Computed values

We ran PET-OMAD-S (machine-learned potential) on KSnH (Ama2) (remark: without LO-TO splitting) and found that its highest Γ-point phonon frequency is 1439 cm-1.

When SnAgSb (tin silver antimonide) (#129) is calculated with PET-OMat-S (machine-learned potential), the lowest q = 0 optical phonon frequency ν_opt (minus sign if imaginary) is 13.82 cm-1.

When BaTa2F6 (P-31m) (on the lattice of BaV2F6) is calculated with SevenNet-l3i5 (machine-learned potential), the lowest q = 0 optical phonon frequency ν_opt (minus sign if imaginary) is -151.5 cm-1.

We ran QSGW on AlNbO₄ (aluminum niobium oxide) (#216) and found that its computed band gap is 8.9 eV.

When Si₂SeS₂ (#9) (lattice fixed to that of Ge₂SeS₂) is calculated with HSE06 hybrid DFT, the computed band gap is 2.8 eV.

We ran r2SCAN meta-GGA on ordered Zr₀.₅Ti₀.₅O₂ (#5) (-1.5% (001) biaxial strain) (remark: without LO-TO splitting) and found that its highest Γ-point phonon frequency is 684 cm-1. As measured, unstrained Zr0.5Ti0.5O2 (zirconium titanate, Zr/Ti disordered, Pbcn) has a highest zone-centre phonon of 790 cm⁻¹ (powder, Raman spectroscopy).

When SnSi₂CGe₂ (#119) is calculated with DFT (PBEsol) (remark: doubtful), the DOS within ~0.2 eV of E_F is 0.349 states/eV per atom.

When LaLuSbTe (#160) is calculated with DFT (PBEsol), the electron-phonon resistivity at 300 K is 20 μΩ·cm.

We ran r2SCAN meta-GGA on Ti₂Nb₄NiRu₅ intermetallic (#139) and found that its mass density is 9.465 g cm⁻³, its average nearest-neighbour interatomic distance is 2.678 Å, its lattice constant a is 4.300 Å, its cell parameter along the c axis is 19.58 Å, its mean nearest-neighbour (NN) distance of ruthenium for a coordination number of 14 is 2.871 Å and its mean nearest-neighbour (NN) distance of nickel for a coordination number of 14 is 2.907 Å.

We ran HSE06 hybrid DFT on CaTe₂ (calcium telluride) (#140) and found that its computed band gap is 0.7 eV.

We ran r2SCAN+D3(BJ) on HfZrCN (Pmn21) (on the lattice of HfMoCN) and found that its DOS within ~0.2 eV of E_F is 0.226 states/eV per atom.

We ran vdW-DF3-opt2 on ordered Ga₀.₂₅Al₀.₇₅N (#156) (under 15 GPa pressure) and found that its computed minimum vertical band gap is 3.731 eV. Experimentally, Ga0.25Al0.75N (alloy, wurtzite, P63mc) has a band gap of 5.25 eV (film, 300 K, deep-UV photoluminescence).

We ran mBEEF on HfYB₄ (hafnium yttrium boride) (#47) and found that its computed band gap is 0.0 eV.

When RuAu intermetallic (#70) is calculated with r2SCAN meta-GGA, the DOS within ~0.4 eV of E_F is 1.038 states/eV per atom and the frequency of the highest optical mode at Γ in the computed cell is 210.1 cm-1.

When Ti₄GaGe (titanium gallium germanide) (#187) is calculated with LAK, the DOS within ~0.2 eV of E_F is 0.816 states/eV per atom.

We ran DFT (PBEsol) on CdBe₂S₂Se (#44) (remark: without LO-TO splitting) and found that its highest Γ-point phonon frequency is 562 cm-1.